{"compound": "Lu2NiGe3", "space_group": "P6/mmm", "method": "r2SCAN", "net moment [μB per atom]": 0.00}
{"compound": "LiLaTiO4", "space_group": "I-4", "method": "DD-r2SCANH with spin-orbit coupling", "calculated band gap [eV]": 6.80}
{"compound": "Ti2PbN", "space_group": "P63/mmc", "method": "r2SCAN", "density [g/cm³]": 8.66, "energy above competing phases [meV/atom]": 52, "cohesive energy [eV/atom]": 5.28, "states at Fermi level [per eV per atom]": 0.57}
{"compound": "KCuHfSe3", "space_group": "P21/m", "method": "r2SCAN+rVV10", "calculated band gap [eV]": 0.50, "lab value": "band gap = 1.3 eV (powder, diffuse reflectance)"}
{"compound": "CdTeO4", "space_group": "I41md", "method": "HSE06", "calculated band gap [eV]": 0.69}
{"compound": "tetragonal RbO2", "method": "PBE", "volume [Å³ per atom]": 20.7, "lab value": "volume = 21.23 Å³/atom (diffraction)"}
{"compound": "KCuF4", "space_group": "P21/m", "method": "r2SCAN", "calculated band gap [eV]": 1.22}
{"compound": "Fe2TiO5", "space_group": "C2/c", "method": "r2SCAN", "bulk modulus [GPa]": 203}
{"compound": "Ti2TcHg", "space_group": "P4/mmm", "method": "r2SCAN", "calculated band gap [eV]": 0.00}
{"compound": "MnO", "space_group": "Pmn21", "method": "r2SCAN", "volume [Å³ per atom]": 13.4, "lab value": "MnO (Fm-3m): volume = 10.97 Å³/atom (diffraction)"}
{"compound": "cubic diamond (C)", "method": "r2SCAN", "calculated band gap [eV]": 4.36, "lab value": "band gap = 5.47 eV (diamond)"}
{"compound": "cubic Laves phase SrPd2", "space_group": "Fd-3m", "method": "r2SCAN", "shear modulus [GPa]": 35, "Young's modulus [GPa]": 93}
{"compound": "MnCrS2Cl", "space_group": "Pnma", "method": "r2SCAN+rVV10", "volume [Å³ per atom]": 18.8}
{"compound": "MoBr2Cl", "space_group": "C2/c", "method": "r2SCAN+U+rVV10", "largest atomic moment [μB]": 2.23, "magnetisation [T]": 0.34, "lead of parallel spins over the best other order [meV per magnetic atom]": 2}
{"compound": "LuF3", "space_group": "R-3", "method": "PBE", "calculated least direct gap [eV]": 6.37}
{"compound": "TlAgAsTe2", "space_group": "P21/c", "method": "r2SCAN+rVV10", "net moment [μB per atom]": 0.00}
{"compound": "CeIrSi", "space_group": "Pnma", "system": "temperature: 1200", "method": "PET-OMat, by classical dynamics at 300 K", "linear thermal expansion at 300 K in dynamics under a universal potential [10⁻⁶/K]": 16.3}
{"compound": "CsMgSbAs", "space_group": "I4/mmm", "method": "r2SCAN+rVV10", "volume [Å³ per atom]": 33.5}
{"compound": "ordered Mg0.75Cd0.25S", "space_group": "Cmmm", "method": "HSE06", "calculated band gap [eV]": 2.67}
{"compound": "Rb2PtAs2", "space_group": "Cmmm", "method": "PBE", "volume [Å³ per atom]": 31.6}
{"compound": "TlAg3Te2", "space_group": "C2/m", "method": "r2SCAN+rVV10", "energy of formation [eV per atom]": -0.16}
{"compound": "AcSCl", "space_group": "F-43m", "method": "r2SCAN", "density [g/cm³]": 5.56, "energy above competing phases [meV/atom]": 18, "cohesive energy [eV/atom]": 5.27}
{"compound": "BaMnO2", "space_group": "I-42d", "method": "r2SCAN", "net moment [μB per atom]": 0.00}
{"compound": "α-Al2O3", "space_group": "R-3c", "method": "r2SCAN0", "calculated band gap [eV]": 9.74, "lab value": "band gap = 9.6 eV (XPS valence edge plus core-level electron energy loss onset)"}
{"compound": "Sr2MnTcO6", "space_group": "P-3m1", "method": "r2SCAN+U", "volume [Å³ per atom]": 12.4}
{"compound": "TaGeB", "space_group": "Cmcm", "method": "PBE", "density [g/cm³]": 11.54, "energy above competing phases [meV/atom]": 201, "cohesive energy [eV/atom]": 6.39, "states at Fermi level [per eV per atom]": 0.15}
{"compound": "KClO4", "space_group": "C2/c", "method": "PBEsol, harmonic", "lowest optical phonon at Γ (negative if imaginary) by PBEsol [cm⁻¹]": 39, "highest phonon at Γ without the LO shift by PBEsol [cm⁻¹]": 1143, "lowest phonon among the waves that double the cell (negative if imaginary) by PBEsol [cm⁻¹]": 6, "most imaginary phonon (negative, or 0 if there is none) by PBEsol [cm⁻¹]": 0, "top of the phonon spectrum by PBEsol [cm⁻¹]": 1174, "mean phonon frequency by PBEsol [cm⁻¹]": 426}
{"compound": "LiOCN", "space_group": "R3m", "method": "HSE06", "calculated least direct gap [eV]": 6.49}
{"compound": "LiNiRhAs", "space_group": "P4/nmm", "method": "r2SCAN", "energy of formation [eV per atom]": -0.43}
{"compound": "SiH3I", "space_group": "Cmc21", "method": "r2SCAN+rVV10", "density [g/cm³]": 2.69, "energy above competing phases [meV/atom]": 7, "cohesive energy [eV/atom]": 2.77}
{"compound": "MnOsO4", "space_group": "I41md", "method": "r2SCAN+U", "density [g/cm³]": 8.07, "states at Fermi level [per eV per atom]": 0.284}
{"compound": "FrTi2F6", "space_group": "C2/c", "method": "HSE06", "band gap by HSE06 [eV]": 0.71}